{"compound": "Ru₄CeSb₁₂", "space_group": "Im3̄", "method": "DFT-LDA", "total magnetic moment per atom [μB per atom]": 0.00}
{"compound": "Mg3Sb2", "space_group": "P-3m1", "method": "RPBE", "V/N [Å3/atom]": 27.4, "experiment": "volume = 26.18 Å³/atom (diffraction)"}
{"compound": "Cr3C2", "space_group": "Pnma", "method": "r2SCAN+D4", "heat of formation [eV atom⁻¹]": -0.03, "experiment": "formation enthalpy = -87.8 kJ/mol (orthorhombic, 298 K)"}
{"compound": "Li₂MoO₆Te", "space_group": "P2₁/c", "method": "DFT (r2SCAN)", "heat of formation [eV atom⁻¹]": -1.95}
{"compound": "γ-Ni₃₁Si₁₂", "method": "DFT (r2SCAN)", "heat of formation [eV atom⁻¹]": -0.47, "experiment": "formation enthalpy = -1850 kJ/mol, or -0.4459 eV/atom"}
{"compound": "wurtzite InN", "space_group": "P63mc", "method": "rVV10", "G (polycrystalline average) [GPa]": 51.6, "E (polycrystalline average) [GPa]": 135, "aggregate Poisson's ratio": 0.310, "single-crystal elastic constant C11 [GPa]": 194, "single-crystal elastic constant C12 [GPa]": 90.4, "single-crystal elastic constant C13 [GPa]": 73.4, "experiment": "C12 = 104 GPa (298 K); InN (P63mc): C11 = 225 GPa (film, grazing-incidence inelastic x-ray scattering), C13 = 108 GPa (film, grazing-incidence inelastic x-ray scattering)"}
{"compound": "YBCO (Ba2YCu3O7)", "method": "MS2", "heat of formation [eV atom⁻¹]": -1.93, "experiment": "formation enthalpy = -2660 kJ/mol (solution calorimetry)"}
{"compound": "paratellurite (TeO₂)", "method": "DFT (r2SCAN)", "calculated smallest direct gap [eV]": 3.50, "experiment": "smallest direct gap = 3.79 eV (alpha-TeO2 (paratellurite), powder, diffuse reflectance spectroscopy)"}
{"compound": "stibnite (Sb₂S₃)", "method": "r2SCAN+D3", "remark": "the highest of several in any direction", "LO phonon frequency at Γ [cm^-1]": 347}
{"compound": "monoclinic WO₃", "space_group": "P2₁/c", "system": "based on the r2SCAN crystal structure", "method": "DD-RSH-CAM with spin-orbit coupling", "calculated bandgap [eV]": 3.69, "experiment": "band gap = 2.7 eV (n-type)"}
{"compound": "spinel LiTi2O4", "space_group": "Fd-3m", "method": "rVV10", "remark": "without LO-TO splitting", "highest optical phonon frequency at Γ [cm^-1]": 613, "experiment": "LiTi2O4 (Fd-3m): highest zone-centre phonon = 625.4 cm⁻¹ (film, 294 K, polarised Raman scattering)"}
{"compound": "tetragonal KO₂", "space_group": "I4/mmm", "method": "DFT (r2SCAN)", "a-axis length [Å]": 3.861, "lattice constant c [Å]": 6.624, "experiment": "a = 5.7 Å (tI6)"}